MS0 gives MgPt2Al in P4/mmm (+0.5% uniaxial strain along [001]) a calculated bandgap of 0.00 eV. DFT-PBEsol gives orthorhombic CuSrO2 (at 20 GPa) a calculated bandgap of 0.00 eV. In the lab, CuSrO2 (Cmcm) at ambient pressure shows a band gap of 1.42 eV (single crystal, 300 K, polarized absorption). WC gives Cd3Cr in Pm-3m, #221 (remark: not the ground state) a cell volume per atom of 19.0 A^3/atom. B3LYP gives ordered In0.5Al0.5P0.5Sb0.5 in P-4m2, #115 a calculated bandgap of 1.20 eV. hybrid DFT (HSE06) predicts that Sn3Nb2S2Se8 in P3m1, #156 (remark: doubtful: it includes the strain energy of another functional's geometry) has a heat of formation of -0.56 eV/atom. rVV10 predicts that C18H16Cl2N4O2Te2 in P-1, #2 has a directional harmonic mean hole mass ⟨1/mh*⟩⁻¹ of 2.125 mₑ, a polycrystalline shear modulus in the Voigt-Reuss-Hill approximation of 5.94 GPa, a Young's modulus (Voigt–Reuss–Hill average) of 15.38 GPa and a νH of 0.295. DFT-PBEsol gives Al4Ga3As4Sb3 in R3m, #160 a heat of formation of -0.25 eV/atom. DFT (r2SCAN) gives PtTiGeSi in Pmn21, #31 a heat of formation of -0.47 eV/atom. MS2 gives CuCoRuTi in Pmmm, #47 a magnetic moment of 0.37 μB/atom. DFT-PBEsol predicts that YAuO2 in P63/mmc has a calculated bandgap of 2.62 eV. DFT (r2SCAN) predicts that W3Ti5CN3 in Imm2, #44 (at 2 GPa) has a cell volume per atom of 12.3 A^3/atom. DFT-PBEsol gives MnLa2KO5 in Immm, #71 (spins parallel) a cell volume per atom of 15.0 A^3/atom.